Calculated properties

formula  space group  case  experimental value  theory  remark  result
Be1 Se2 Zn1  Pmc2_1, #26  neutral antisite Zn on the Be sublattice (ZnBe), 32-atom cell, from the pure elements  -  GGA-PBEsol  -  formation energy 0.31 eV
Ag3 Al2 Sr1  Cmcm, #63  -  -  r²SCAN  -  lattice constant a 10.63 Å; lattice constant b 8.840 Å; lattice constant c 5.473 Å
CaAg2Ga  R-3m  (10-10) surface, 6.5 Å film  -  GGA-PBEsol  -  work function 3.39 eV
C4 V3 Zr1  R-3m, #166  neutral C vacancy (Vac_C) (next to 3 V and 3 Zr), 32-atom cell, from the pure elements  -  MACE-MPA-0 (machine-learned potential)  -  formation energy -0.22 eV
Al2NP  Pmn21  neutral H interstitial, 32-atom cell  -  DSH  doubtful  calculated widest gap near the Fermi level 0.594 eV; net spin moment of the cell 0.500 μB; largest spin moment on one atom 0.111 μB
orthorhombic La2CoO4  -  neutral Co vacancy (VCo), 28-atom cell  -  GGA-PBEsol  -  density of states within about 0.4 eV of the Fermi level 0.209 states/eV per atom; spin polarisation near the Fermi level -54.63 %; net spin moment of the cell 2.828 μB; largest spin moment on one atom 1.988 μB
Al5 As4 N1(010) slab  Cm, #8  5.8 Å film  -  PET-MAD-S 1.6 (machine-learned potential)  -  surface energy 0.80 J/m²
Al9 La1 Y2  C2/m, #12  neutral Al vacancy (VAl) (site 3 of 3), 36-atom cell, from the pure elements  -  r²SCAN  -  formation energy 1.47 eV
Ga2 La1 Ni1 Ru1(100) slab  P4/nmm, #129  8.7 Å film  -  GGA-PBEsol  -  surface energy 1.45 J/m²
Al3 As6 Ga1 In2  P1, #1  Si-for-Ga substitution (SiGa), 1 in 4  -  BEEF-vdW  doubtful: it includes the strain energy of another functional's geometry  substitution energy 1.33 eV
ordered Ta0.2Nb0.8(001) slab  I4/m, #87  8.2 Å film  -  r²SCAN  -  surface energy 2.48 J/m²
Au1 Cl4 Rb1  C2/c, #15  neutral Cl vacancy (VCl) (2-fold site), 36-atom cell  -  GGA-PBEsol  -  net spin moment of the cell 1 μB; largest spin moment on one atom 0.325 μB
Nb2 Te3  C2/m, #12  -  -  HSE  -  density of states within about 0.2 eV of the Fermi level 0.392 states/eV per atom
TiIrPdCu  F-43m  (110) surface, 8.5 Å film  -  r²SCAN  -  mean distance to the nearest neighbour 2.557 Å; distance between the film's outermost nuclei 6.825 Å; shortest distance between two atoms 2.517 Å
Ge2 Mg1 Ru2  P4/mbm, #127  neutral antisite Mg on the Ru sublattice (MgRu), 30-atom cell  -  r²SCAN  -  mean outward shift of the defect site's first shell of neighbours 0.135 Å; largest shift of a host atom 0.159 Å
ordered In0.25Al0.75P0.75Sb0.25  R3m, #160  neutral Al vacancy (VAl) (next to 1 P and 3 Sb), 32-atom cell  -  MS1  doubtful: the moment doesn't fit the electron count, so bands are partly filled on this k-mesh  net spin moment of the cell 1.114 μB; largest spin moment on one atom 0.292 μB
Au6CuIn2  P42/mnm  (100) surface, 8.8 Å film  -  GGA-PBEsol  -  work function 4.52 eV
Cu1 Ga1 S3 Zn1  Cm, #8  -  -  DFT-LDA  -  mean electron effective mass 0.12 electron masses
Au2 Cu1 Pd2  C2/m, #12  -  -  GGA-PBEsol  -  density of states within about 0.2 eV of the Fermi level 0.370 states/eV per atom
Bi3 S4 Sb3 Te5  P1, #1  Pb-for-Bi substitution (PbBi) (next to 3 S and 3 Te), 1 in 6  -  rVV10  -  substitution energy 0.09 eV
Mn1 Te2  P-3m1, #164  -  Mn1 Te2 (Pa-3): formation enthalpy = -124.7 kJ/mol (powder, 298 K, EMF with liquid electrolyte)  DFT-LDA  doubtful  formation energy -0.12 eV per atom
Mg3ZrPt2  Pmc21  neutral Mg-on-Pt antisite (next to 5 Mg and 4 Zr), 24-atom cell, from the pure elements  -  GGA-PBEsol  -  formation energy 2.92 eV
S1 Si1  Cmc2_1, #36  nanosheet, 2 layers  -  HSE06+D3  -  ionization potential 5.44 eV
2H-Ge  -  substitutional N impurity (NGe), 1 in 48  -  DFT-LDA  doubtful  substitution energy 1.41 eV
Mo1 Pt2 S4 Se1 Te1  P1, #1  -  -  DFT-LDA  doubtful: it includes the strain energy of another functional's geometry  energy of mixing from MoPt2Se5Te and MoPt2S5Te in the Cm structure -5.733 meV/atom
Mg6 Se1 Te5  C2/m, #12  -  -  vdW-DF-cx  doubtful  hole mass (harmonic mean over directions) 0.312 m_e
Ba1 Mg3  P6_3/mmc, #194  -  -  r²SCAN  doubtful: it includes the strain energy of another functional's geometry  formation energy 0.04 eV per atom
Pt2 S2 Se4 Sn1  C2/m, #12  nanosheet, 2 layers  -  TM  -  electron affinity 4.61 eV
Cs4AuBr3  Cmmm  neutral Br vacancy (site 2 of 2), 32-atom cell  -  HSE  -  mean outward shift of the defect site's first shell of neighbours 0.058 Å; largest shift of a host atom 0.076 Å
tysonite-type BiF3  -  -  -  HSE  -  calculated band gap 6.82 eV
MgRh3B  C2  Zn substituting for Mg, 1 in 6  -  optB86b-vdW  -  density of states within about 0.4 eV of the Fermi level 0.658 states/eV per atom
ordered Zr0.5Ti0.5Te2  P2/m, #10  Bi-for-Zr substitution (BiZr), 1 in 4  -  r²SCAN+rVV10  -  substitution energy 3.08 eV